Crystal & Symmetry & Functional & Calculated band gap [eV] & experimental value \\
\hline
monoclinic CdAu$_2$SiSe$_2$S$_2$ & C2, No. 5 & G0W0 with spin-orbit coupling & 2.79 & - \\
cubic Mg$_{32}$Si$_{15}$C & Im$\bar{3}$m, No. 229 & r2SCANh & 0.72 & - \\
VIn31P32 & P-43m & r2SCAN+rVV10 & 1.13 & - \\
Zn2SnO4 & P4122 & DD-RSH-CAM with spin-orbit coupling & 4.76 & - \\
tetragonal potassium magnesium tin oxide K$_2$MgSnO$_4$ & I$\bar{4}$, No. 82 & HSE06 hybrid DFT & 4.42 & - \\
MgHgSe2 & I-42d & HSE06 hybrid DFT & 1.64 & - \\
triclinic lithium manganese oxide Li$_6$Mn$_2$O$_7$ & P$\bar{1}$, No. 2 & HSE06 hybrid DFT & 3.74 & - \\
orthorhombic IrSiTe & Pbca, No. 61 & HSE06 hybrid DFT & 1.01 & - \\
rhombohedral Li-Zn-Ga compound Li$_2$Zn$_3$Ga & R$\bar{3}$m, No. 166 & r2SCAN meta-GGA & 0.00 & - \\
tetragonal Ti-Zn-Ga compound TiZnGa$_2$ & P4/mmm, No. 123 & r2SCAN+rVV10 & 0.00 & - \\
La7Ag8ScO16 & P-1 & r2SCANh & 3.88 & - \\
triclinic Sb$_7$(AsF$_6$)F$_{34}$ & P$\bar{1}$, No. 2 & HSE06 hybrid DFT & 6.02 & - \\
monoclinic ZnNiTe$_3$O$_8$ & C2, No. 5 & r2SCAN+rVV10 & 2.66 & - \\
tetragonal strontium bismuth iodide Sr$_8$Bi$_5$I & I$\bar{4}$, No. 82 & G0W0 with spin-orbit coupling & 0.99 & - \\
NiAs-type MgTe & P6$_3$/mmc, No. 194 & DD-r2SCANH with spin-orbit coupling & 1.74 & MgTe (F-43m): band gap 3.67 eV (2 K) \\
orthorhombic Ti-W-Rh compound TiW$_{15}$Rh$_{48}$ & Fmm2, No. 42 & r2SCAN meta-GGA & 0.00 & - \\
indium arsenide InAs & - & r2SCANh & 0.53 & band gap 0.36 eV (zincblende, 300 K, direct) \\
Rb2AgVSe4 & Fddd & HSE06 hybrid DFT & 1.98 & - \\
orthorhombic ordered Mg$_{0.25}$Cd$_{0.75}$Te & Amm2, No. 38 & HSE06 hybrid DFT & 1.91 & - \\
monoclinic ordered In$_{0.5}$Ga$_{1.5}$O$_3$ & Cm, No. 8 & B3LYP & 3.50 & In0.5Ga1.5O3 (alloy, monoclinic beta-Ga2O3 type (dominant), C2/m): band gap 4.55 eV (film) \\
orthorhombic ordered Mg$_{0.5}$Cd$_{0.5}$Se & Pna2$_1$, No. 33 & G0W0 with spin-orbit coupling & 3.03 & - \\
tetragonal potassium gallium germanide KGa$_3$Ge & I4mm, No. 107 & r2SCAN+rVV10 & 0.00 & - \\
monoclinic As$_2$TeSe$_2$ & C2/m, No. 12 & HSE06 hybrid DFT & 0.77 & As2TeSe2 (amorphous): optical gap 1.0 eV (298 K, photon energy where absorption coefficient is about 8 cm-1, optical transmission) \\
orthorhombic Ag$_2$SiTeS$_2$ & Imm2, No. 44 & HSE06 hybrid DFT & 1.72 & - \\
rhombohedral Zr-Zn-Al compound Zr$_2$Zn$_3$Al & R$\bar{3}$m, No. 166 & r2SCAN+rVV10 & 0.00 & - \\
monoclinic Sc$_6$Se$_2$S$_3$ & C2/m, No. 12 & r2SCAN meta-GGA & 0.00 & - \\
monoclinic ordered Ga$_{0.25}$Al$_{0.75}$N & Pm, No. 6 & DD-r2SCANH with spin-orbit coupling & 5.82 & Ga0.25Al0.75N (alloy, P63mc): band gap 5.2 eV (film, doped, 295 K, photoluminescence) \\
tetragonal aluminum tantalum oxide AlTa$_2$O$_6$ & P4$_2$/mnm, No. 136 & HSE06 hybrid DFT & 1.47 & - \\
orthorhombic lithium nickel manganese oxide LiNiMnO$_4$ & Imma, No. 74 & r2SCAN+U & 0.42 & - \\
monoclinic sodium calcium manganese nitride Na$_3$CaMnN$_3$ & C2/m, No. 12 & HSE06 hybrid DFT & 0.00 & - \\
K2GeAs2 & Ibam & HSE06 hybrid DFT & 1.58 & - \\
monoclinic Ga$_7$BN$_8$ & Cm, No. 8 & HSE06 hybrid DFT & 3.40 & - \\